DFT results

compound; symmetry; system; functional; remark; result; experiment
KHF2; R-3m, #166; -; GGA-PBEsol; -; cell volume per atom 17.0 Å³ per atom; KHF2 (I4/mcm): volume 13.68 Å³/atom (diffraction)
AlGaZn2Sc; Imm2, #44; -; HSE; -; formation enthalpy -0.33 eV per atom; -
HgPO2I; P21/m, #11; -; r²SCAN+D3(BJ); -; formation enthalpy -0.97 eV per atom; -
TaNbB2; Pmc21, #26; -; PET-OMat-S (machine-learned potential); without LO-TO splitting; highest-frequency Γ mode without LO–TO splitting 629 1/cm; -
Ga3ZrHf2; Cmmm, #65; (001) in-plane biaxial strain of +2.25%, no out-of-plane cell relaxation; HSE; -; frequency of the lowest Γ-point optical mode (negative values denote imaginary frequencies) 105.9 1/cm; -
CdZn3O2S2; C2, #5; (001) biaxial strain, ε = +3%; GGA-PBEsol; doubtful; static relative permittivity 11.7; -
NdCsS2; P63/mmc, #194; 3 GPa; SOGGA; -; magnetization M 0.75 μB per atom; -
GaAl6P4As3; R3m; -; r²SCAN; -; "frequency of the lowest Γ-point optical mode (negative values denote imaginary frequencies) 47.53 1/cm; average ε_∞ 7.990; directionally averaged long-wavelength refractive index 2.827"; -
Cd2Hg3S5; R3m; -; r²SCAN; -; "density 6.358 g/cm³; average nearest-neighbour interatomic distance 2.555 angstrom; unit-cell edge length a 4.181 angstrom; unit-cell edge length c 51.07 angstrom; average distance from the S site to its 4 nearest neighbors 2.558 angstrom"; -
TaMoRu3Pt3; P-6m2; -; r²SCAN; -; electronic DOS in a window of about ±0.2 eV centered on the Fermi energy 0.570 states/eV per atom; -
Ga7NP3As3; R3m, #160; -; PET-OMat-S+D3(BJ) (machine-learned potential); -; bulk elastic modulus 77 GPa; -
TiCa6S8; Fm-3m, #225; -; GGA-PBEsol; -; theoretical energy gap 1.38 eV; -
BiFe4As; Imma, #74; -; HSE; -; "electronic DOS in a window of about ±0.4 eV centered on the Fermi energy 0.315 states/eV per atom; spin polarization near E_F -20.46 %; largest local magnetic moment (spin contribution) 3.216 μB"; -
PtYLaGe; Amm2, #38; -; r²SCAN; -; "electronic DOS in a window of about ±0.2 eV centered on the Fermi energy 0.465 states/eV per atom; ⟨v_F⟩ 3.434 10⁵ m/s; Drude plasma energy ħω_p averaged over directions 2.724 eV; ⟨ρλ⟩ (orientational average) 32.10 10⁻¹⁶ Ω m²"; -
Cd2HgTe3; Pmn21, #31; -; r²SCAN; -; formation enthalpy -0.44 eV per atom; -
Ga2Co3FeCr2C2; Fmmm, #69; -; GGA-PBEsol; -; formation enthalpy -0.12 eV per atom; -
Zn3Cd2Se5; R3m, #160; -; LDA; -; theoretical energy gap 0.48 eV; -
YGe2; I4/mmm, #139; -; GGA-PBEsol; -; frequency of the lowest Γ-point optical mode (negative values denote imaginary frequencies) 103.3 1/cm; -
TiHgCu2S4; I-42m, #121; -; N12; -; theoretical energy gap 0.44 eV; -
Ti4CN; I-4m2, #119; -; WC; -; electronic DOS in a window of about ±0.2 eV centered on the Fermi energy 0.537 states/eV per atom; -
Ni2CuMo; Pmm2, #25; -; GGA-PBEsol; -; "Voigt-Reuss-Hill Poisson ratio ν_VRH 0.379; longitudinal sound velocity v_l (polycrystalline) 5.654 km s⁻¹; shear sound speed (polycrystalline) 2.497 km s⁻¹; Debye temperature from elastic constants 367.9 K"; -
Sn2YAg; P4/mmm, #123; -; GGA-PBEsol; doubtful; ⟨v_F⟩ 6.326 10⁵ m/s; -
Mg4K2Cs2SbP3; I4mm, #107; -; PET-OMat-S (machine-learned potential); -; "elastic stiffness c44 7.83 GPa; Voigt-Reuss-Hill Poisson ratio ν_VRH 0.240; longitudinal sound velocity v_l (polycrystalline) 3.574 km s⁻¹; shear sound speed (polycrystalline) 2.091 km s⁻¹; Debye temperature from elastic constants 221.9 K"; -
Sc2AsN; P4/mmm; -; GGA-PBEsol; -; cell volume per atom 15.8 Å³ per atom; -